| crystal | space group | case | functional | remark | result | expt. |
|---|---|---|---|---|---|---|
| lead titanium vanadium oxide (Pb<sub>2</sub>TiVO<sub>6</sub>) | I4mm | - | DFT-HSE06 | - | computed least direct gap 3.18 eV | - |
| cesium copper sulfide (CsCuS) | Cmcm | - | r²SCAN+rVV10 | - | shear modulus 6 GPa; Young's modulus 18 GPa | - |
| SbO(AsO<sub>4</sub>) | P2<sub>1</sub>2<sub>1</sub>2<sub>1</sub> | - | DFT-r2SCAN | - | bulk modulus 67 GPa | - |
| NiTiSiO<sub>5</sub> | P2<sub>1</sub>/c | - | r²SCAN+U | - | formation energy -2.69 eV per atom | - |
| AcCoNi4 | P-6m2 | double counting: fixed, bands: r2scan, kelvin: 600 | r²SCAN+DMFT at 600 K with a fixed double counting, paramagnetic | - | paramagnet's gap by DMFT 0.0 eV; paramagnet's largest lasting local moment along one axis by DMFT 0.76 μB; largest instantaneous local moment along one axis by DMFT 1.51 μB | - |
| ordered In<sub>0.5</sub>Ga<sub>0.5</sub>BO<sub>3</sub> | R-3 | - | evGW0 from r²SCAN | - | least direct gap by evGW0 6.82 eV | - |
| ScGa2CrSe6 | P3m1 | - | r²SCAN+rVV10 | - | formation energy -1.03 eV per atom | - |
| Zr3Cu5 | I4/mmm | - | DFT-r2SCAN | - | computed band gap 0.00 eV | - |
| HgF2 | Fm-3m | - | DFT-r2SCAN | - | bulk modulus 105 GPa | bulk modulus 94.4 GPa (powder, high-pressure X-ray diffraction) |
| PtO(NO<sub>3</sub>)<sub>2</sub> | I-4 | - | r²SCAN+rVV10 | - | density 3.88 g/cm³; energy above competing phases 93 meV/atom; cohesive energy 3.82 eV/atom | - |
| Co<sub>6</sub>Ir intermetallic | C2/c | - | DFT-r2SCAN | - | computed band gap 0.00 eV | - |
| DyAl<sub>2</sub>PBr<sub>6</sub> | P-1 | - | r²SCAN+rVV10 | - | formation energy -1.44 eV per atom | - |
| CaSn(CO<sub>3</sub>)<sub>2</sub> | P2<sub>1</sub> | - | DFT-r2SCAN | - | volume 12.8 Å³ per atom | - |
| bismuth cobalt gallium oxide (BiCo<sub>2</sub>GaO<sub>5</sub>) | P2<sub>1</sub>/c | - | r²SCAN+U+rVV10 | - | computed band gap 2.29 eV | - |
| Cs3Na2Al3TiF18 | Cm | - | DFT-r2SCAN | - | net magnetic moment 0.00 μB per atom | - |
| Fe<sub>2</sub>SiO<sub>4</sub> (iron orthosilicate) | I-42d | - | r²SCAN+U | - | net magnetic moment 0.00 μB per atom | - |
| WSb<sub>2</sub>F | P-3 | - | r²SCAN+rVV10 | - | net magnetic moment 0.00 μB per atom | - |
| RhVO4 | Cmmm | double counting: following, bands: pbesol, kelvin: 600 | PBEsol+DMFT at 600 K, paramagnetic | - | paramagnet's gap by DMFT 0.0 eV; paramagnet's largest lasting local moment along one axis by DMFT 0.06 μB; largest instantaneous local moment along one axis by DMFT 1.33 μB | - |
| Ba<sub>2</sub>Hg<sub>6</sub>ScCr<sub>3</sub>Os<sub>4</sub>O<sub>24</sub> (10-11) surface | R-3 | - | r²SCAN+rVV10 | may be polar | surface energy 1.23 J/m² | - |
| LaTiSbS<sub>6</sub> | P-1 | - | r²SCAN+rVV10 | - | density 4.01 g/cm³; energy above competing phases 85 meV/atom; cohesive energy 4.62 eV/atom | - |
| NaRuO<sub>2</sub>F<sub>2</sub> | I-42m | - | DFT-r2SCAN | - | net magnetic moment 0.00 μB per atom | - |
| hafnium tungsten nitride (Hf<sub>3</sub>WN<sub>6</sub>) | P1 | - | DFT-r2SCAN | - | net magnetic moment 0.00 μB per atom | - |
| GaGeSb | P-3m1 | - | G0W0@HSE06 with spin-orbit coupling | - | inversion energy by G0W0 (negative if inverted) -0.89 eV; margin of the class by G0W0 0.07 eV; lasting inversion energy by G0W0 0.00 eV | - |
| lanthanum titanium arsenide (LaTiAs<sub>2</sub>) | P4/nmm | - | r²SCAN+rVV10 | - | net magnetic moment 0.00 μB per atom | - |